Calculated properties

According to HISS, chalcopyrite silver indium diselenide has a theoretical bandgap of 1.25 eV. Measurements on it find a band gap of 1.2 eV (powder, optical band gap).